Bi2Se3 (Pnma): calculated and measured properties

### Volume
| source | value | notes |
|---|---|---|
| SevenNet-0 (machine-learned potential) | 30.37 Å³/atom | calculated |
| DFT-LDA | 26.45 Å³/atom | calculated |
| GFN1-xTB (tight binding) | 25.15 Å³/atom | calculated |
| CHGNet 0.3.0+D3(BJ) (machine-learned potential) | 26.23 Å³/atom | calculated |
| PET-OMat-S+D3(BJ) (machine-learned potential) | 27.3 Å³/atom | calculated |
| PBE+D3(BJ) | 27.37 Å³/atom | calculated |
| PET-MAD-S 1.6 (machine-learned potential) | 30.05 Å³/atom | calculated |
| MACE-MPA-0+D3(BJ) (machine-learned potential) | 27.91 Å³/atom | calculated |
| HSE06+D3 | 26.55 Å³/atom | calculated |
| GGA-PBEsol | 27.42 Å³/atom | calculated |
| PET-OMAD-S (machine-learned potential) | 27.45 Å³/atom | calculated |
| GGA-PBE | 30.37 Å³/atom | calculated |
| r²SCAN | 29.71 Å³/atom | calculated |
| PET-OMat-S (machine-learned potential) | 30.3 Å³/atom | calculated |
| experiment | 28.11 Å³/atom | diffraction |